First-principles data

- MoSi15C16 (I-43m): DFT-r2SCAN E<sub>form</sub> -0.18 eV/atom
- NaPb<sub>2</sub>Se<sub>3</sub> (#71): r2SCAN+rVV10 E<sub>form</sub> -0.74 eV/atom
- Ca<sub>3</sub>Ni<sub>3</sub>Zn (#63): r2SCAN+rVV10 E<sub>form</sub> -0.15 eV/atom
- La<sub>2</sub>NSb (#129): r2SCAN+rVV10 E<sub>form</sub> -1.61 eV/atom
- Co<sub>3</sub>Ga<sub>2</sub>Ge<sub>2</sub> (#166): r2SCAN+rVV10 E<sub>form</sub> -0.13 eV/atom
- CrSCl (chromium sulfide chloride) (#59): r2SCAN+rVV10 E<sub>form</sub> -1.30 eV/atom
- Cu6Zn3Si (P21/m): DFT-r2SCAN E<sub>form</sub> -0.05 eV/atom
- B<sub>2</sub>PuRu (#62): DFT-r2SCAN E<sub>form</sub> -0.55 eV/atom
- Ba<sub>2</sub>Se<sub>3</sub>Zn (#62): r2SCAN+rVV10 E<sub>form</sub> -1.89 eV/atom
- CaFeMgNaO<sub>12</sub>Si<sub>4</sub> (#5): r2SCAN+U E<sub>form</sub> -2.97 eV/atom
- Y3CoO6 (Cmc21): DFT-r2SCAN E<sub>form</sub> -3.20 eV/atom
- BaMg<sub>2</sub>S<sub>3</sub> (#12): r2SCAN+rVV10 E<sub>form</sub> -1.88 eV/atom
- HfO<sub>24</sub>Ra<sub>8</sub>Zr<sub>7</sub> (#139): DFT-r2SCAN E<sub>form</sub> -3.52 eV/atom
- Sc<sub>3</sub>Se<sub>2</sub>Te<sub>2</sub> (#12): DFT-r2SCAN E<sub>form</sub> -1.69 eV/atom
- AlFeSi<sub>2</sub> (#63): DFT-PBEsol E<sub>form</sub> -0.41 eV/atom
- CoSbSe (#10): DFT-r2SCAN E<sub>form</sub> -0.18 eV/atom
- AuY<sub>3</sub> (#62): DFT-PBEsol E<sub>form</sub> -0.47 eV/atom
- La<sub>4</sub>RhTe<sub>3</sub> (#13): r2SCAN+rVV10 E<sub>form</sub> -1.54 eV/atom
- VReO4 (C2/m): DFT-r2SCAN E<sub>form</sub> -2.16 eV/atom
- In2Ta2NbS6 (R32): r2SCAN+rVV10 E<sub>form</sub> -1.09 eV/atom
- Ga<sub>2</sub>O<sub>3</sub> (gallium(III) oxide) (#9): r2SCAN+rVV10 E<sub>form</sub> -1.95 eV/atom; vs expt.: Ga2O3 (C2/m): formation enthalpy -1089 kJ/mol, or -2.258 eV/atom (298 K, Kubaschewski thermochemical tables)
- Ga<sub>16</sub>MgO<sub>40</sub>Sn<sub>8</sub> (#6), no spin: DFT-r2SCAN E<sub>form</sub> -1.91 eV/atom
- BiBr<sub>6</sub>Li<sub>3</sub> (#5): r2SCAN+rVV10 E<sub>form</sub> -1.36 eV/atom
- MnNi<sub>7</sub> (#225): DFT-PBEsol E<sub>form</sub> -0.02 eV/atom